DFT results

Task: estimate the PBE result for AlSb (F-43m).
Answer: bulk modulus 50 GPa
When it is measured, the bulk modulus is 58.2 GPa.

Q: What does MACE-MPA-0 (machine-learned potential) give for ordered Hf₀.₅Ti₀.₅S₂ (I4̄m2, No. 119)?
A: The formation energy is -1.28 eV/atom.

Q: What does HSE06@PBE give for lead fluoride (Fm3̄m, No. 225) (-1.2% biaxial strain in the (001) plane)?
A: The calculated band gap is 5.65 eV.
Measurements on unstrained PbF2 (CaF2 type, Fm-3m) find a band gap of 5.0 eV (approximate).

Q: What does PBE+D3(BJ) give for Mn₂Sb₂Te₅ (P3̄m1, No. 164) (-0.75% uniaxial strain along [11-20])?
A: The mean transverse strain is 0.216 %.

Task: estimate the PET-OMat-S (machine-learned potential) result for Mg2Pb (Fm-3m) (-3% uniaxial strain along [001]) (remark: without LO-TO splitting).
Answer: highest zone-center phonon frequency 210 cm-1

Q: What does r²SCAN give for Li2TaNbO6 (P4/mmm) (remark: doubtful)?
A: The mean electron effective mass is 0.43 m_e.

Task: estimate the PBEsol result for TaNbP2 (Imm2).
Answer: volume 15.5 Å³/atom

Q: What does PBEsol+D3(BJ) give for Cu2HgSnSe4 (I-4) (-2% biaxial strain in the (001) plane)?
A: The energy relative to the unstrained cell is 3.978 meV/atom and the mean in-plane stress, positive in tension is -1.091 GPa.

Q: What does LDA give for cesium auride (Pm3̄m, No. 221) (-1.5% uniaxial strain along [111]) (remark: without LO-TO splitting)?
A: The highest zone-center phonon frequency is 74 cm-1.

Q: What does PBE give for BaNi2PAs (P4mm) (+1.6% uniaxial strain along [110])?
A: The mean transverse strain is -0.589 %.

Task: estimate the PBEsol result for MgScGaO₄ (Imma, No. 74).
Answer: formation energy -2.78 eV/atom

Task: estimate the PBEsol result for TiO2 (P42/nmc) (on the lattice of ZrO2) (remark: without LO-TO splitting).
Answer: highest zone-center phonon frequency 562 cm-1
Experiment gives unstrained TiO2 (rutile, P42/mnm) a highest zone-centre phonon of 826 cm⁻¹ (Raman-active B2g mode).

Q: What does LDA give for Cs₂SnBr₄Cl₂ (I4/mmm, No. 139)?
A: The mean electron effective mass is 0.31 m_e.

Q: What does PBEsol give for Zr₅Al₂C₃ (R3̄m, No. 166) (-1.5% biaxial strain in the (0001) plane)?
A: The volume is 15.9 Å³/atom.

Q: What does PBE+D2 give for CoPd (P-6m2)?
A: The net magnetic moment is 1.08 μB/atom.
Experiment gives CoPd (phase not stated) a saturation moment per atom of 1.16 μB.

Task: estimate the PBEsol result for IrPt₃Al₄ (Pm, No. 6).
Answer: formation energy -0.84 eV/atom